When trimagnesium dinitride (P6₃/mmc, #194) (-0.75% biaxial strain parallel to (0001)) is calculated with HSE12, the volume is 12 Å³ per atom. We ran LDA on lithium strontium orthosilicate (I-42m, #121) and found that its volume is 11 Å³ per atom. We ran PET-OMat-S (machine-learned potential) on MnIrCoGe (F-43m) (at 6 GPa) and found that its volume is 13 Å³ per atom. When NaZrS2 (R-3m) is calculated with r2SCAN, the volume is 20 Å³ per atom. When AgMgKTe₂ (I-4m2, #119) is calculated with HSE06, the volume is 31 Å³ per atom. When SbScS₂Te (Cm, #8) is calculated with r2SCAN+D3(BJ), the volume is 26 Å³ per atom. We ran MACE-MPA-0 (machine-learned potential) on In₂Cu₃Ni (P-3m1, #164) (-1.2% biaxial strain parallel to (10-10)) and found that its volume is 15 Å³ per atom. When SnInMg₂Sr (I4mm, #107) is calculated with PET-OMAD-S (machine-learned potential), the volume is 27 Å³ per atom. When lanthanum(III) oxide (R-3c, #167) is calculated with r2SCAN+rVV10, the volume is 17 Å³ per atom. As measured, La2O3 (Ia-3) has a volume of 18.62 Å³/atom (diffraction). When CuNiZr₄ (Cmmm, #65) is calculated with HSE06, the volume is 19 Å³ per atom. When MgCdSeTe (R3m) (at 2 GPa) is calculated with MS0, the volume is 29 Å³ per atom. When Li₂MgSiTe₄ (I-42m, #121) is calculated with HSE06, the volume is 30 Å³ per atom. When Ag₃CaSi₂ (Cmmm, #65) is calculated with r2SCAN+D3(BJ)-ATM, the volume is 18 Å³ per atom. When RuInKH₆ (P312, #149) is calculated with LDA, the volume is 12 Å³ per atom. We ran LDA on Ag₃LiY₂Ba₂ (I4mm, #107) (uniaxial strain ∥ [001]: -0.5%) and found that its volume is 26 Å³ per atom. When InAu₃ (I4/mmm, #139) is calculated with PBEsol, the volume is 18 Å³ per atom. When InAu3 (Pmmn) is measured, the volume is 17.98 Å³/atom (diffraction).